1. RbNaLi2Se2 (P4mm): LDA atomic volume 22.9 A^3/atom
2. Ca2Rh3As (R-3m), -0.5% biaxial strain in the (0001) plane: r²SCAN atomic volume 17.4 A^3/atom
3. Hg2Zn3Se4Te (R3m): PBEsol atomic volume 26.0 A^3/atom
4. fluorite-type cobalt disilicide (Fm-3m): LAK atomic volume 12.7 A^3/atom; vs measured: volume 12.87 Å³/atom (diffraction)
5. TiWInC (P63mc): PET-OMat-S (machine-learned potential) atomic volume 14.8 A^3/atom
6. half-Heusler GeIrNb (F-43m): MACE-MPA-0 (machine-learned potential) atomic volume 18.6 A^3/atom; vs measured: GeIrNb (Pnma): volume 15.52 Å³/atom (diffraction)
7. Ga6AsP2Sb3 (C2/m): r²SCAN atomic volume 20.5 A^3/atom
8. Al2AsSb (P3m1): SCAN atomic volume 26.0 A^3/atom
9. AlNY3 (Pm-3m): PET-OMAD-S (machine-learned potential) atomic volume 21.1 A^3/atom
10. Al2C4Nb3Ti3 (P-3m1): PBEsol atomic volume 12.8 A^3/atom
11. CaLaSi2 (Pmc2_1): r²SCAN atomic volume 24.7 A^3/atom
12. MgPb3Se2Te2 (R3m), +2% biaxial strain parallel to (10-10): GFN1-xTB (tight binding) atomic volume 26.6 A^3/atom